Ge3PbC4 in Pm / HSE06 / computed VBM–CBM gap: 0.00 eV
β-gallium nitride, under 12 GPa pressure / PBEsol / Voigt–Reuss–Hill shear modulus: 107.1 GPa / E_VRH: 279.6 GPa / stiffness matrix element C11: 316.7 GPa / stiffness matrix element C12: 199.5 GPa / stiffness matrix element C44: 160.3 GPa; vs measured: GaN (F-43m): Young's modulus = 293 GPa (film, Berkovich nanoindentation), C12 = 149 GPa (film, 515 nm, 295 K, surface Brillouin scattering), C44 = 157.7 GPa (film, 515 nm, 295 K, surface Brillouin scattering); GaN (F-43m) at ambient pressure: C11 = 285 GPa (4.7 K, picosecond acoustics); GaN (hexagonal, P63mc) at ambient pressure: shear modulus = 121 GPa (Voigt average of measured single-crystal stiffnesses)
Ga1 Mg1 O1 P1 in Pca2₁, no. 29 / r²SCAN / conduction-band effective mass: 0.29 m₀
As4 Br4 S1 Se3 in Cm, no. 8 / TASK / direction-averaged hole mass m_h (harmonic mean): 1.569 m₀
As2 In7 P2 Sb3 in R3m, no. 160, under uniaxial strain of +2.4% in the [0001] direction / PET-OMat-S (machine-learned potential) / min. optical phonon freq. at Γ (imag. as negative): 22.34 1/cm
Hf1 O4 Sr2 in Pbam, no. 55, biaxial ε_∥ = +1.5%, (001) plane / HSE06 / computed E_g (direct): 5.015 eV / E_strain: 5.072 meV atom⁻¹ / ⟨σ_∥⟩ (tension positive): 3.571 GPa
As4 Be2 Ge1 Sn1 in I4̄, no. 82 / PBEsol / conduction-band effective mass: 0.29 m₀
BeAlSiP3 in Cc / r2SCAN+D3(BJ) (remark: doubtful: it includes the strain energy of another functional's geometry) / ΔE_f: -0.51 eV per atom